First-principles data

According to SevenNet-0 (machine-learned potential), trigonal AlInPSb (P3m1) has a volume of 28.5 Å³/atom.
At the SevenNet-l3i5 (machine-learned potential) level, Na4LiI5 (R-3m) (+1% biaxial strain in the (11-20) plane) shows a volume of 33.6 Å³/atom.
At the PET-OMAD-S (machine-learned potential) level, rhombohedral MgSnPb3Te5 (R3m) (-2% [11-20] uniaxial strain) shows a volume of 31.2 Å³/atom.
At the r2SCAN level, tetragonal Al2LuLaO6 (P4/mmm) shows a volume of 10.3 Å³/atom.
According to PET-MAD-S 1.6+D3(BJ) (machine-learned potential), orthorhombic CN6O (Pnma) (P = 1 GPa) has a volume of 12.3 Å³/atom. As measured, CN6O (Pnma) at ambient pressure has a volume of 13.58 Å³/atom (150 K, diffraction).
According to PET-MAD-S 1.6 (machine-learned potential), rhombohedral Pb2HgCa4 (R-3m) has a volume of 32.0 Å³/atom.
At the SevenNet-l3i5 (machine-learned potential) level, rhombohedral Ga2BaGeO6 (R-3) shows a volume of 14.5 Å³/atom.
At the PBEsol level, tetragonal barium lithium orthosilicate (I-42m) (-1% (100) biaxial strain) shows a volume of 12.0 Å³/atom. As measured, unstrained Li2BaSiO4 (P63cm) has a volume of 12.55 Å³/atom (298 K, diffraction).
According to MACE-MPA-0 (machine-learned potential), monoclinic Ag2SiSe3 (P2_1/c) has a volume of 25.1 Å³/atom.
According to HSE06, NbCo3NiAg (R3m) (at 6 GPa) has a volume of 12.7 Å³/atom.
At the r2SCAN level, rhombohedral Co3MoSi4 (R3) (-3% (10-10) biaxial strain) shows a volume of 11.4 Å³/atom.
According to MACE-MPA-0 (machine-learned potential), Sc2Ag (I4/mmm) has a volume of 22.3 Å³/atom.
According to r2SCAN, α-PbO2-type germanium(IV) oxide (-1% (010) biaxial strain) has a volume of 9.1 Å³/atom. Measurements on unstrained GeO2 (P42/mnm) find a volume of 9.21 Å³/atom (diffraction).
According to r2SCAN, orthorhombic InAg2F5 (Cmcm) (-1% (010) biaxial strain) has a volume of 17.1 Å³/atom.
At the r2SCAN level, rhombohedral IrZnF6 (R-3) shows a volume of 12.4 Å³/atom.
At the PBEsol level, rhombohedral AgCs2Fr3SbP (R3m) shows a volume of 41.4 Å³/atom.